compound, symmetry, theory, volume [Å³ per atom], experiment
KSbSe2, "P-1, #2", HSE06+D3, 28.4, volume = 30.48 Å³/atom (diffraction)
KB3O5, P21/c, HSE06, 12.3, -
TmPt2, Fd-3m, revTPSS, 17.9, volume = 17.97 Å³/atom (diffraction)
Dy4GaS9Sb, "Aea2, #41", RPBE, 23.1, "volume = 21.73 Å³/atom (293 K, diffraction)"
beta-FeO4S, -, PBE, 12.3, "volume = 11.81 Å³/atom (293 K, diffraction)"
Heusler Co2FeGe, -, PBE, 11.8, -
B2 ScPt, Pm-3m, r²SCANh, 17.7, volume = 17.48 Å³/atom (diffraction)
strontianite (CO3Sr), "Pnma, #62", B3LYP, 13.5, volume = 12.95 Å³/atom (diffraction)